First-principles data

Li3TcO5 (P4/nmm) | DFT-r2SCAN | cell volume per atom 11.1 Å3/atom
Ti₂PoO₆ (P3̄1m, trigonal) | r2SCAN+rVV10 | cell volume per atom 11.8 Å3/atom
vanadyl dibromide (Immm, orthorhombic) | r2SCAN+rVV10 | cell volume per atom 20.7 Å3/atom
LaCu₂O₄ (C2/c, monoclinic) | DFT-PBE | cell volume per atom 12.4 Å3/atom
LuYFe₃Co (R3m, rhombohedral) | DFT-r2SCAN | cell volume per atom 15.9 Å3/atom
KNiSnO4 (C2/m) | DFT-r2SCAN | cell volume per atom 14.4 Å3/atom
Bi₃O₄Cl (C2/c, monoclinic) | r2SCAN+rVV10 | cell volume per atom 18.5 Å3/atom; vs observed: volume 18.66 Å³/atom (293 K, diffraction)
zinc dichloride (I4₁/amd, tetragonal) | DFT-r2SCAN | cell volume per atom 22.1 Å3/atom; vs observed: ZnCl2 (P21/c): volume 25.10 Å³/atom (diffraction)